Computed values

Compound & Symmetry & Case & Functional & Remark & Volume [Å³/atom] & lab value \\
\hline
Na$_{6}$SiTe & Pmmm & - & GGA-PBEsol & - & 37.2 & - \\
Re3Mn3In2C2 & P-4m2 & -3% biaxial strain in the (001) plane & GGA-PBEsol & not the ground state & 12.4 & - \\
Fe$_{2}$As$_{3}$O$_{10}$ & P2$_{1}$/m & - & PBE+U & - & 13.7 & - \\
Ti$_{6}$NiZn & Pm-3 & - & PET-OMat-S (machine-learned potential) & - & 15.6 & - \\
GeNbCSn & Pmm2 & under 4.5 GPa & rev-vdW-DF2 & - & 19.5 & - \\
CsRbBi$_{2}$F$_{8}$ & P2/m & - & SevenNet-0+D3(BJ) (machine-learned potential) & - & 19.1 & - \\
SiC & P-6m2 & - & GFN1-xTB (tight binding) & - & 16.0 & SiC (R3m): volume = 10.34 Å³/atom (diffraction) \\
B2 TiZn & Pm-3m & - & GGA-PBEsol & - & 14.9 & - \\
HfWTe$_{8}$ & P422 & - & GGA-PBE & - & 30.4 & - \\
RbLuSn$_{2}$O$_{6}$ & Amm2 & under 1.5 GPa & PET-OMAD-S (machine-learned potential) & - & 13.4 & - \\
ordered W$_{0.5}$Mo$_{1.5}$N & Imm2 & -1.5% equibiaxial strain in (001) & PET-OMat-S (machine-learned potential) & - & 12.1 & - \\
ordered GeSe$_{0.5}$Te$_{0.5}$ & Pmn2$_{1}$ & - & rev-vdW-DF2 & - & 26.2 & - \\
wurtzite InP & P63mc & +3% uniaxial strain along [0001] & GGA-PBEsol & - & 25.7 & unstrained InP (F-43m): volume = 25.27 Å³/atom (diffraction) \\
FePt$_{2}$Ni & Pmmm & uniaxial strain ∥ [001]: -1.2% & MACE-MPA-0 (machine-learned potential) & - & 13.7 & - \\
WMoS$_{2}$Se$_{2}$ & P3m1 & +0.5% equibiaxial strain in (0001) & GFN1-xTB (tight binding) & - & 18.3 & - \\
TiW$_{6}$ & Fmmm & - & GGA-PBE & - & 16.2 & - \\
Li2As3 & C2/m & - & SevenNet-l3i5 (machine-learned potential) & - & 22.7 & - \\
TiMo$_{7}$ & C2/m & uniaxial strain ∥ [001]: -3% & LDA & - & 14.8 & - \\
HfZrSe$_{3}$Te & P3m1 & -0.5% equibiaxial strain in (0001) & rev-vdW-DF2 & - & 26.1 & - \\
In2TeS & Ima2 & at 4 GPa & PET-OMat-S (machine-learned potential) & - & 26.5 & - \\
La$_{2}$MoFeGe$_{2}$ & P-4m2 & - & GGA-PBE & - & 22.0 & - \\
BaWO3 & Pm-3m & - & MS2 & - & 13.1 & - \\
wurtzite InAs & P63mc & - & GFN1-xTB (tight binding) & - & 28.1 & InAs (F-43m): volume = 27.79 Å³/atom (diffraction) \\
cubic Laves phase HfCo$_{2}$ & - & alternating spin-up and spin-down (001) planes & GGA-PBE & - & 13.4 & HfCo2 (Fd-3m): volume = 13.68 Å³/atom (diffraction) \\
Ta$_{2}$TiSi$_{6}$ & C222 & uniaxial strain ∥ [010]: -2% & GGA-PBEsol & - & 13.9 & - \\
In$_{2}$O & Pn-3m & - & RPBE+D3 & - & 22.9 & - \\
CoNiSi$_{4}$ & R-3m & - & GFN1-xTB (tight binding) & - & 14.2 & - \\
BaEuNi$_{4}$P$_{4}$ & C2/m & +2.4% equibiaxial strain in (100) & PET-OMat-S (machine-learned potential) & - & 17.3 & - \\
RuRh & R-3m & - & PET-OMat-S (machine-learned potential) & - & 13.9 & - \\
monoclinic CoGe & C2/m & - & MACE-MPA-0 (machine-learned potential) & - & 13.2 & - \\
GeSiN2O & Cm & - & GGA-PBEsol & - & 12.8 & - \\
SrPbTi$_{2}$O$_{6}$ & I4mm & - & GGA-PBE & - & 12.9 & - \\